We ran r²SCAN+U, with HSE06's ε∞ on rhombohedral Bi2 Mg1 Mn1 O6 [R3, no. 146] and found that its total (electronic + ionic) dielectric constant is 39.9. When tetragonal As1 K1 Mg1 [P4/nmm, no. 129] is calculated with DFT (r2SCAN), the net spin moment is 0.00 Bohr magnetons per atom. We ran r²SCAN+rVV10 on orthorhombic Cd2 Mg1 Se3 [Cmc21, no. 36] and found that its shear elastic modulus is 15 GPa and its Young's modulus of elasticity is 41 GPa. When monoclinic ordered In0.25Al0.75N [Cm, no. 8] is calculated with r²SCANh, the calculated bandgap energy is 3.50 eV. We ran hybrid DFT (HSE06) on rhombohedral Cd1 Mg2 O6 W1 [R3, no. 146] and found that its calculated bandgap energy is 4.24 eV. We ran Boltzmann equation in r²SCAN, with Zn's mass set to 9 on cubic Be3 Te4 Zn1 [P-43m, no. 215] (temperature: 300, mass of: Zn, mass: 9.0) and found that its average lattice thermal conductivity at 300 K (BTE, r2SCAN) with the atomic mass of one element changed is 39.12 W/mK, its lattice thermal conductivity along the most conductive direction at 300 K (BTE, r2SCAN, atomic mass of one element changed) is 39.12 W/mK, its lattice thermal conductivity along the least conductive direction at 300 K (BTE, r2SCAN, one element's atomic mass modified) is 39.12 W/mK, its ratio of κph along the most conductive direction to that along the least conductive at 300 K with one element assigned a different mass (Boltzmann transport, r²SCAN meta-GGA) is 1.00, its κ_lat (avg., isotopically pure, 300 K, r2SCAN-BTE, mass of one element modified) is 52.89 W/mK and its r²SCAN BTE mode-averaged phonon linewidth normalized by frequency at 300 K with mass substitution on one element is 0.40 %. We ran r²SCAN+U with the gap of HSE06, with independent particles on monoclinic As1 Mn1 O4 [P21/c, no. 14] and found that its imaginary part of the film's refractive index at 193 nm is 0.54 and its n (film, λ = 193 nm) is 2.30. We ran DFT (r2SCAN) on hexagonal Be1 Cu4 Lu1 [P-6m2, no. 187] and found that its formation enthalpy is -0.16 eV atom⁻¹. When tetragonal Cd2 Cu1 Ga1 Te4 [I-4, no. 82] (temperature: 300, bands: hse06, carriers: holes, doping: 19) is calculated with AMSET without the carriers' screening of phonons (r²SCAN's bands fitted to HSE06's, with spin-orbit coupling), the p-type carrier mobility at 300 K computed with AMSET is 105 cm2/V·s, the second-best-axis μp at 300 K computed with AMSET is 99 cm2/V·s, the ratio of POP to total scattering rate for holes in the pristine crystal at T = 300 K is 95 %, the polar optical phonon scattering rate of holes in the pure crystal at 300 K is 33.9 per ps, the μp from AMSET at 300 K and 10¹⁹ holes/cm³ is 71 cm2/V·s and the AMSET electrical conductivity at 300 K for a hole concentration of 10¹⁹ cm⁻³ is 114 S/cm. When TaSi2 [I4/mmm] is calculated with DFT (r2SCAN), the theoretical density is 9.05 g/cm3, the ΔE vs. competing phases is 82 meV per atom, the E_coh is 6.14 eV atom⁻¹ and the total density of states (TDOS) at EF is 0.26 per eV per atom. Experiment gives TaSi2 (P6222) a density of 9.14 g/cm³ (given as specific gravity). We ran r²SCAN+rVV10 on orthorhombic Ca1 O3 Sn1 [Pnma, no. 62] and found that its formation enthalpy is -2.58 eV atom⁻¹. When orthorhombic Ba1 Cu2 Se4 Sn1 [Ama2, no. 40] is calculated with DFT (r2SCAN), the theoretical density is 5.43 g/cm3, the ΔE vs. competing phases is -1 meV per atom and the E_coh is 3.78 eV atom⁻¹. In experiments on Ba1 Cu2 Se4 Sn1 (Ama2), the density is 5.555 g/cm³ (orthorhombic, X-ray density). We ran anisotropic Eliashberg theory in r²SCAN on Ti4Rh7Ge6 [Im-3m] and found that its anisotropic Eliashberg Tc with the r2SCAN functional (incl. SOC correction, if any) is 0.0 K. We ran r²SCAN+rVV10 on a (100)-oriented surface of HoAlO3 perovskite and found that its surface energy γ is 2.02 J/m2. We ran r²SCAN, from the Fermi surface on tetragonal Cd2 Pt3 [P4/m, no. 83] and found that its ⟨ωp⟩ is 4.42 eV. We ran G0W0 from HSE06 with spin-orbit coupling on 1T-HfTe2 [P-3m1, no. 164] and found that its E_inv (G0W0, negative for inverted bands) is 0.52 eV and its class margin from G₀W₀ quasiparticle energies is 0.52 eV. When orthorhombic Ga1 O6 Y3 [Cmc21, no. 36] is calculated with DFT (r2SCAN), the calculated direct band gap is 4.55 eV. When it is measured, the band gap is 5.49 eV (powder, UV-visible absorption). When hexagonal Ag1 N1 V2 [P63/mmc, no. 194] is calculated with DFT (r2SCAN), the theoretical density is 7.50 g/cm3, the ΔE vs. competing phases is 227 meV per atom, the E_coh is 4.84 eV atom⁻¹ and the total density of states (TDOS) at EF is 0.42 per eV per atom. When rhombohedral GeSe [R3m, no. 160] is calculated with r²SCAN+rVV10, quasi-harmonic to first order, the mean linear thermal expansion coefficient at 300 K from r2SCAN is 12.6 ppm/°C, the Grüneisen γ (300 K, r²SCAN) is 0.74, the isochoric temperature derivative of pressure at 300 K from r2SCAN is 1.29 MPa/K, the linear thermal expansion coefficient along the a axis at 300 K (r2SCAN) is 18.7 ppm/°C, the linear thermal expansion coefficient along the b axis at 300 K (r2SCAN) is 18.7 ppm/°C and the αc (300 K, r²SCAN) is 0.6 ppm/°C. When hexagonal C1 Gd2 I1 [P63/mmc, no. 194] is calculated with r²SCAN, at 300 K with vibrations, the equilibrium volume at 300 K (r2SCAN + phonons) is 23.91 Å³ per atom. We ran rev-vdW-DF2 on monoclinic Pb2 Se3 [C2/m, no. 12] (no spin) and found that its theoretical density is 7.40 g/cm3 and its total density of states (TDOS) at EF is 0.038 per eV per atom. When Ca6YMn(BO3)6 [P-1] is calculated with r²SCAN+U (remark: without scattering by spins), the BTE-calculated LTC along the a axis at 300 K using r2SCAN+U is 1.19 W/mK, the b-axis κL at 300 K from the phonon BTE with r2SCAN+U is 1.28 W/mK, the phonon thermal conductivity in the c direction at 300 K from the BTE with r2SCAN+U force constants is 1.15 W/mK, the r2SCAN+U Boltzmann-transport lattice thermal conductivity κl along the highest-κ direction at 300 K is 1.41 W/mK and the r2SCAN+U BTE mean phonon thermal conductivity at 300 K neglecting phonon-isotope scattering is 1.26 W/mK. We ran DFT (r2SCAN) on tetragonal C1 Ce2 O1 [I41/amd, no. 141] and found that its TDDFT absorption depth at 30.4 nm is 19.8 nm, its TDDFT absorption depth at 58.4 nm is 9.6 nm, its 30.4 nm reflectivity calculated with time-dependent DFT is 2.21 % and its 58.4 nm reflectivity calculated with time-dependent DFT is 5.3 %. We ran strained cells' stresses (r²SCAN+rVV10) on monoclinic ordered InSe0.75S0.25 [Cm, no. 8] (temperature: 600, bands: hse06, carriers: holes, doping: 19) and found that its longitudinal elastic stiffness given to AMSET is 49 GPa.